Computed values

When ZrPtCo2Si4 (space group Pm) (at 8 GPa) is calculated with PBEsol, the average DOS within approximately ±0.2 eV of the Fermi level is 0.420 states/eV per atom.

We ran PET-OMAD-S (machine-learned potential) on ordered Ge$_{0.375}$Si$_{0.625}$ (space group Cm) (+1% uniaxial strain along [100]) and found that its V/N is 21.0 Å³ per atom.

We ran PBEsol on Ni1 Pt1 (space group R$\bar{3}$m) and found that its enthalpy of formation is -0.04 eV per atom. In experiments on Ni1 Pt1 (P4/mmm), the formation enthalpy is -19 kJ/mol (298 K, calorimetry).

When Ag1 Au2 Sn1 (space group F$\bar{4}$3m) is calculated with PBEsol, the unit-cell edge length a is 6.682 Å, the density ρ is 13.81 g/cm³ and the average nearest-neighbor distance is 2.893 Å.

We ran PBE on 2H-SiC (space group P63mc) (-3% uniaxial strain along [1-100]) and found that its min. optical phonon freq. at Γ (imag. as negative) is 253.7 1/cm and its relative permittivity ε$_r$ (electronic contribution, averaged over directions) is 7.056. When unstrained SiC (2H, P63mc) is measured, the electronic permittivity is 6.84 (along c).

We ran PBEsol on Hg1 Se1 Te2 Zn2 (space group P3m1) (remark: without LO-TO splitting) and found that its maximum zone-center phonon frequency (no LO-TO splitting) is 212 1/cm.

When Ag (space group Fm$\bar{3}$m) is calculated with GFN1-xTB (tight binding), the bulk modulus B is 113 GPa. Experiment gives it a bulk modulus of 104 GPa (300 K).

When TaNbAsP (space group Imm2) is calculated with PET-OMAD-S (machine-learned potential), the V/N is 16.3 Å³ per atom.

When ordered Hf$_{0.5}$Zr$_{0.5}$N (space group Cm) is calculated with SevenNet-l3i5 (machine-learned potential), the V/N is 12.0 Å³ per atom.

We ran LDA on Bi2WO6 (space group Aea2) (remark: doubtful: it includes the strain energy of another functional's geometry) and found that its enthalpy of formation is -2.04 eV per atom. When Bi2WO6 (Pca21) is measured, the formation enthalpy is -1441 kJ/mol (oxide-melt solution calorimetry).

When Ba2 Nb1 O6 Y1 (space group Fm$\bar{3}$m) is calculated with HSE06@PBE, the calculated smallest direct gap is 4.829 eV. In the lab, it shows a band gap of 3.8 eV (powder, diffuse reflectance).

We ran rVV10 on SnGe7Se8 (space group Cm) (+2.4% biaxial strain in the (001) plane, other dimensions held) (remark: doubtful) and found that its electron effective mass m* is 0.27 mₑ.

When ordered Hf$_{0.25}$Ti$_{0.75}$N (space group Cmmm) (+1% biaxial strain in the (100) plane) is calculated with r2SCAN, the unit-cell edge length a is 6.061 Å, the length of lattice vector b is 8.726 Å, the lattice parameter c is 3.093 Å, the density ρ is 7.676 g/cm³, the average nearest-neighbor distance is 2.158 Å and the smallest first-neighbour distance of titanium is 2.142 Å.

When sphalerite ZnSe (at 3 GPa) is calculated with PET-MAD-S 1.6 (machine-learned potential), the V/N is 21.7 Å³ per atom. When ZnSe (F-43m) at ambient pressure is measured, the volume is 22.55 Å³/atom (diffraction).

We ran PBEsol on Bi2 Pb1 Si1 (space group P3m1) and found that its density ρ is 8.200 g/cm³, its average nearest-neighbor distance is 2.953 Å, its unit-cell edge length a is 4.724 Å, its lattice parameter c is 6.844 Å and its mean radius of the first coordination shell around the bismuth site is 2.893 Å.

We ran PBEsol on ordered ScIn$_{0.5}$Ga$_{0.5}$O$_3$ (space group R3) (R3 order with 12% unlike pairs) (remark: doubtful: it includes the strain energy of another functional's geometry) and found that its enthalpy of formation is -2.71 eV per atom.